First-principles data

Crystal & Symmetry & Case & Method & Remark & Result & observed \\
\hline
Ca2Au3Zn4Sn & No. 115 & - & r²SCAN+rVV10 & - & electronic density of states near the Fermi level (within about 0.4 eV) 0.379 states/eV per atom & - \\
YCuZn & P31m & Li substituting for Zn, 1 in 9 & r²SCAN & - & electronic density of states near the Fermi level (within about 0.4 eV) 0.671 states/eV per atom & - \\
alpha-MoB2 & P6/mmm & neutral C interstitial, 24-atom cell & LDA & - & electronic density of states near the Fermi level (within about 0.4 eV) 0.352 states/eV per atom & - \\
Au7InSn2Sb2 & No. 69 & point defect Ga(Au) (6-fold site), 1 out of 14 & r²SCAN & - & electronic density of states near the Fermi level (within about 0.4 eV) 0.398 states/eV per atom & - \\
In4N3P & No. 156 & - & LDA & - & electronic density of states near the Fermi level (within about 0.4 eV) 0.084 states/eV per atom & - \\
FeCo3Ga4 & No. 123 & point defect Al(Ga) (next to 4 Co and 4 Fe), Al doping level: 12.5% & r²SCAN+rVV10 & doubtful: it relaxed to a cell whose proportions differ from the given one's by over 8% & electronic density of states near the Fermi level (within about 0.4 eV) 0.471 states/eV per atom; DOS spin polarization near EF -11.62 %; total spin moment per cell 5.793 μ_B; maximum atom-resolved spin moment 2.572 μ_B & - \\
NbCr4Ga & F-43m & Si substituting for Ga, 1 in 4 & HISS & - & electronic density of states near the Fermi level (within about 0.4 eV) 0.339 states/eV per atom & - \\
Fe3Ge & Pm-3m & Bi substituting for Fe, 4.17% Bi & r²SCAN & - & electronic density of states near the Fermi level (within about 0.4 eV) 0.495 states/eV per atom; DOS spin polarization near EF -25.82 %; total spin moment per cell 61.49 μ_B; maximum atom-resolved spin moment 2.862 μ_B & - \\
MgGa & No. 63 & - & vdW-DF-cx & - & electronic density of states near the Fermi level (within about 0.4 eV) 0.295 states/eV per atom & - \\
dicobalt boride & No. 139 & - & GGA-PBEsol & - & electronic density of states near the Fermi level (within about 0.4 eV) 1.202 states/eV per atom; DOS spin polarization near EF -38.37 %; Hill shear modulus 63.94 GPa; isotropic Young's modulus in the Voigt–Reuss–Hill (VRH) scheme 177.4 GPa; maximum atom-resolved spin moment 0.666 μ_B; νH 0.388 & Co2B (tetragonal I4/mcm): ordered moment 0.76 μB (for Co, magnetization) \\
TaFeGe & No. 186 & point defect Nb(Ta), 1 out of 12 & HSE & - & electronic density of states near the Fermi level (within about 0.4 eV) 0.299 states/eV per atom; DOS spin polarization near EF -24.06 %; total spin moment per cell 22.8 μ_B; maximum atom-resolved spin moment 2.510 μ_B & - \\
Ta6CN2 & No. 164 & point defect Va(Ta)^0 (site 2 of 3), simulation box of 36 atoms & SCAN+rVV10 & - & electronic density of states near the Fermi level (within about 0.4 eV) 0.389 states/eV per atom & - \\
Zr2Co6B & Fm-3m & neutral B vacancy, 36-atom cell & r²SCAN & - & electronic density of states near the Fermi level (within about 0.4 eV) 0.577 states/eV per atom; DOS spin polarization near EF -73.70 %; total spin moment per cell 13.88 μ_B; maximum atom-resolved spin moment 1.010 μ_B & - \\
CuNi5Te8 & I-4m2 & - & BLYP & - & electronic density of states near the Fermi level (within about 0.4 eV) 0.640 states/eV per atom & - \\
CaZn4Si3 & No. 123 & - & HSE12s & - & electronic density of states near the Fermi level (within about 0.4 eV) 0.149 states/eV per atom; Hill shear modulus 42.29 GPa; isotropic Young's modulus in the Voigt–Reuss–Hill (VRH) scheme 106.4 GPa; elastic tensor component C11 117.6 GPa; elastic tensor component C12 48.96 GPa; elastic tensor component C13 48.19 GPa & - \\
ZrCo6Si6 & No. 191 & - & r²SCAN & - & electronic density of states near the Fermi level (within about 0.4 eV) 0.534 states/eV per atom & - \\
YScPt2 & No. 11 & point defect Ag(Pt) (10-fold site), 1 out of 16 & HSE & - & electronic density of states near the Fermi level (within about 0.4 eV) 0.427 states/eV per atom & - \\
AgAl & No. 156 & point defect Zn(Al) (site 1 of 3), Zn doping level: 3.7% & HSEsol & - & electronic density of states near the Fermi level (within about 0.4 eV) 0.251 states/eV per atom & - \\
HfPt3Se6Te2 & No. 156 & point defect Bi(Se) (site 2 of 6), 1 out of 18 & HISS & - & electronic density of states near the Fermi level (within about 0.4 eV) 0.169 states/eV per atom & - \\
TiNi3Ge2 & P63/mmc & Sn substituting for Ge, 1 in 12 & TM & - & electronic density of states near the Fermi level (within about 0.4 eV) 0.704 states/eV per atom & - \\
CsK2OsO4 & No. 119 & point defect Co(Os), 1 out of 4 & r²SCAN & - & electronic density of states near the Fermi level (within about 0.4 eV) 0.317 states/eV per atom; DOS spin polarization near EF -0.37 %; total spin moment per cell 3.88 μ_B; maximum atom-resolved spin moment 2.078 μ_B & - \\
WCu4 & No. 12 & - & GGA-PBEsol & - & electronic density of states near the Fermi level (within about 0.4 eV) 0.458 states/eV per atom & - \\
Ti3InS6 & No. 164 & point defect Va(Ti)^0 (site 2 of 2), simulation box of 30 atoms & vdW-DF-C09 & - & electronic density of states near the Fermi level (within about 0.4 eV) 0.284 states/eV per atom & - \\
Y2Pt9Ag & No. 123 & - & BEEF-vdW & - & electronic density of states near the Fermi level (within about 0.4 eV) 0.809 states/eV per atom & - \\
Ti2W2AlC3 & P63mc & Ta substituting for Ti (6-fold site), 25% Ta & AM05 & - & electronic density of states near the Fermi level (within about 0.4 eV) 0.339 states/eV per atom & - \\
MoSi2-type Ti2Pd & I4/mmm & La substituting for Ti, 10% La & HLE17 & - & electronic density of states near the Fermi level (within about 0.4 eV) 1.130 states/eV per atom & - \\
LaCo2BP & No. 107 & point defect Va(La)^0, simulation box of 25 atoms & HSE & - & electronic density of states near the Fermi level (within about 0.4 eV) 0.312 states/eV per atom & - \\
Sr2Pd5P2 & No. 123 & point defect B(i)^0, simulation box of 36 atoms & HSE & - & electronic density of states near the Fermi level (within about 0.4 eV) 0.242 states/eV per atom & - \\
Cu2SnTe3 & No. 8 & - & vdW-DF2 & - & electronic density of states near the Fermi level (within about 0.4 eV) 0.245 states/eV per atom & - \\
Rh2NiInC & No. 123 & - & HSE & doubtful: the average over energy may be far from the value at the Fermi level itself, and can even change the other way & electronic density of states near the Fermi level (within about 0.4 eV) 0.301 states/eV per atom & - \\
ZnIn2 & Fm-3m & neutral O interstitial, 24-atom cell & GGA-PBEsol & doubtful & electronic density of states near the Fermi level (within about 0.4 eV) 0.339 states/eV per atom & - \\
UB2C & No. 166 & point defect P(C), 1 out of 6 & GGA-PBEsol & - & electronic density of states near the Fermi level (within about 0.4 eV) 1.006 states/eV per atom; DOS spin polarization near EF 29.25 %; total spin moment per cell 8.115 μ_B; maximum atom-resolved spin moment 1.192 μ_B & - \\